Calculated properties

crystal; symmetry; method; result; experiment
tetragonal ordered Mo0.25W0.75Co2; P-4m2; SevenNet-l3i5 (machine-learned potential); lowest optical phonon frequency at Γ (imaginary shown as negative) 21.83 1/cm; -
In3Ga2P4As; I-4m2; MVS; me* 0.16 mₑ; -
rhombohedral LaRbSe2; R-3m; hybrid DFT (HSE06); mean atomic volume 34.2 Å³ per atom; volume 33.60 Å³/atom (153 K, diffraction)
tetragonal KLi2ICl2; I-42m; PET-MAD-S 1.6 (machine-learned potential); "C11 20.71 GPa; C12 21.69 GPa; C13 15.27 GPa; C33 29.04 GPa; C44 1.69 GPa"; -
monoclinic Li3Pt7; C2/m; OFR2; DOS within ~0.2 eV of EF 0.607 states/eV per atom; -
Zr5Al2Ge3; R-3m; DFT-LDA; DOS within ~0.2 eV of EF 0.544 states/eV per atom; -
rhombohedral InBiSe3; R3m; rVV10; hole effective mass (harmonic mean over directions) 0.386 mₑ; -
AgAl4; R-3m; optB86b-vdW; DOS within ~0.2 eV of EF 0.322 states/eV per atom; -
tetragonal Pt4ScLa3; P4/mmm; SevenNet-0 (machine-learned potential); "G_Hill 15.06 GPa; aggregate Young's modulus Y (VRH) 42.98 GPa; C11 120.3 GPa; C12 82.12 GPa; C13 86.69 GPa; C33 128.0 GPa"; -
Ca2Cu2Cr2TeS5; Pm; PBEsol+DMFT; calculated energy band gap 0.74 eV; -
monoclinic Sn2Hg2AsSb3; Cm; hybrid DFT (HSE06); calculated energy band gap 0.00 eV; -
La2Ag3Au; Pmm2; DFT (PBEsol); DOS within ~0.2 eV of EF 0.840 states/eV per atom; -